Formula, Symmetry, Case, Method, Remark, Result, experimental value
NaMgZn3P3, "R3m, no. 160", -, "PBEsol, averaged at 300 K", -, avg. mh* 0.58 m0, -
stillwellite-type SrBPO5, -, gap: G0W0, the Bethe-Salpeter equation (on r²SCAN's bands), -, lowest singlet exciton binding energy from the Bethe–Salpeter equation 0.728 eV; energy spacing from the lowest singlet exciton (S1) to the first nondark one 0.000 meV, -
KAuF2, "I4/mcm, no. 140", -, r²SCAN+rVV10, -, ΔEf -1.80 eV/atom, -
ordered Li3Ge0.5Si0.5, "Imma, no. 74", -, r2SCAN, -, D_calc 1.97 g/cm3; energy relative to the most stable decomposition products 55 meV/atom; cohesive energy 2.53 eV/atom; total DOS at the Fermi energy 0.20 per eV per atom, -
SnPSeS2, "Pc, no. 7", -, "r²SCAN, static, by perturbation theory", -, static powder d_eff 32.21 pm/V; largest static nonlinear optical coefficient d for parallel polarisations 54.71 pm/V, -
LiAgF4, I4/mcm, -, r2SCAN, -, ΔEf -1.86 eV/atom, -
α-Tl2TeO3, -, -, r²SCAN+rVV10, -, ΔEf -1.02 eV/atom, -
K3Pt2H8, "P4/mmm, no. 123", -, r²SCAN+rVV10, -, "ωp,max/ωp,mid 17.4", -
AgGaSeS, "Pmm2, no. 25", -, r2SCAN, -, electron effective mass 0.13 m0, -
SrGaSn, P3m1, -, "r²SCAN, from the optical spectrum", -, Drude plasma frequency 3.64 eV, -
CaAgSb, "P6_3mc, no. 186", -, r2SCAN, -, "degree of cancellation of the positive CTE contribution by negative thermal expansion (NTE) modes at T = 300 K, calculated with r2SCAN 0.0 %", -
Ni3CdBiS2, "R-3m, no. 166", -, r2SCAN, -, ΔEf -0.35 eV/atom, -
KBi3O4I2, Amm2, -, r2SCAN, -, volume per atom 22.9 A^3/atom, -
Sc(CN2)F, "Pmmm, no. 47", -, r2SCAN, without LO-TO splitting, top zone-centre optical mode 2093 1/cm, -
Mg2Pt, "I4/mcm, no. 140", -, PBEsol, -, net magnetization 0.00 Bohr magnetons per atom, -
orthorhombic SnSe, "Pnma, no. 62", -, optB86b-vdW, -, volume per atom 27.0 A^3/atom, SnSe (Fm-3m): volume 27.27 Å³/atom (diffraction)